Calculated properties

rev-vdW-DF2 run on ordered GeSb2S1.5Te2.5 (Pm, monoclinic) finished: average layer-to-layer distance = 13.73 angstrom
LDA run on Ge2CO2 (I-4m2, tetragonal), 2D sheet, 1 layer finished: harmonic average of the effective mass of holes over crystal directions = 0.652 m₀
PBEsol run on MgCdTi2O6 (R3), neutral Cd-on-Ti antisite (site 1 of 2), 40-atom cell finished: average displacement of first-nearest-neighbor atoms away from the defect site = 0.188 angstrom, displacement d_max of the most displaced host atom = 0.242 angstrom
PET-MAD-S 1.6 (machine-learned potential) run on Mg6AlSn (P-6m2, hexagonal) finished: isotropic aggregate VS = 2.679 km/s, Debye temperature from elastic constants = 321.0 K
HSE06@PBE run on epsilon-InSe (P-6m2) finished: computed smallest valence-to-conduction band gap at the same k-point = 0.929 eV [experimental value: band gap = 1.31 eV (4 K, near-band-edge photoluminescence peak)]
PBE run on Ca2NCl (11-20) (R-3m, rhombohedral), 10.9 Å film finished: electron affinity (EA) = 1.7 eV
r2SCAN+rVV10 run on ordered SnS1.5Te0.5 (R-3m, rhombohedral) (remark: doubtful: it includes the strain energy of another functional's geometry) finished: ΔHf = -0.4 eV/atom
PBE run on PdS2 (010) (Pbca, orthorhombic), 11.2 Å film (remark: doubtful) finished: work function = 4.8 eV
revPBE run on ordered Zn0.25Cd0.75O (P-43m, cubic) finished: ΔHf = -1.0 eV/atom
LDA run on CoNiAs2 (010) (Pnnm, orthorhombic), 12.5 Å film (remark: doubtful: it includes the strain energy of another functional's geometry) finished: surface energy = 1.2 J/m2
TPSS run on ordered Si0.5Sn0.5 (0001) (P6_3/mmc, hexagonal), 13.8 Å film, hydrogen-capped finished: valence band maximum below the vacuum level = 4.6 eV
HSE06@PBE run on diamond (C), (110) surface, 18.9 Å film, hydrogen-capped finished: computed band gap Eg = 2.7 eV [experimental value: bulk C (diamond, Fd-3m): band gap = 5.4 eV (0 K)]
PBEsol+U run on WMoS3O, 2D sheet (remark: doubtful) finished: valence band maximum below the vacuum level = 5.9 eV
SCAN run on ordered LiTa0.5Nb0.5O3 (R3, rhombohedral), zinc at the lithium position (site 1 of 2), 1 in 8 finished: computed widest DOS gap near the Fermi level EF = 3.593 eV, computed occupied-unoccupied gap = 0.000 eV
PBE run on B19 TiPt (100), 6.9 Å film finished: average nearest-neighbor distance = 2.691 angstrom, vertical distance between the film's topmost and bottommost nuclei = 4.703 angstrom, min. internuclear distance = 2.653 angstrom
HSE06 run on ordered GaTe0.75Se0.25 (P3m1, trigonal), under +2.25% of biaxial strain in the (0001) plane finished: computed widest DOS gap near the Fermi level EF = 0.446 eV, computed occupied-unoccupied gap = 0.446 eV